2H-BaCoO3; GGA-PBEsol; density of states within about 0.4 eV of the Fermi level: 0.446 states/eV per atom; spin polarisation near the Fermi level: -72.54 %; largest spin moment on one atom: 0.776 μB [experiment: ordered moment 0.53 μB (hexagonal, chains of face-sharing CoO6 octahedra, for Co, neutron powder diffraction)]
ordered In0.5Al0.5As (Cm, #8); r2SCAN+D3(BJ) (remark: doubtful: it includes the strain energy of another functional's geometry); energy of formation: -0.5 eV per atom
manganese zirconium tin oxide Mn2ZrSnO6 (R3, #146), Sb substituting for Sn, site fraction 1/4; GGA-PBEsol; lattice constant a: 5.358 Å; lattice constant c: 14.31 Å; mean distance from the doped site to its 6 nearest neighbours: 2.171 Å; change in volume per atom: 0.510 %
GeNiSi (F-43m), (110) surface, 9.9 Å film; GGA-PBEsol (remark: doubtful: it includes the strain energy of another functional's geometry); surface energy: 1.2 J/m²
wurtzite GaAs (P63mc), (11-20) surface, 6.0 Å film; HSE06@PBE; electron affinity: 4.2 eV [experiment: GaAs (F-43m): electron affinity 4.2 eV (before surface band bending, p-type)]
PbTe (Fm-3m), (110) surface, 9.0 Å film; LDA; mean distance to the nearest neighbour: 3.011 Å; distance between the film's outermost nuclei: 6.999 Å; shortest distance between two atoms: 3.005 Å
Ta2NbN3, (10-10) film, about 9 Å thick (on the ordered crystal's own axes); GGA-PBEsol; density of states within about 0.2 eV of the Fermi level: 0.498 states/eV per atom
In (Im-3m), (111) surface, 4.3 Å film; GGA-PBE (remark: doubtful); density of states within about 0.2 eV of the Fermi level: 0.287 states/eV per atom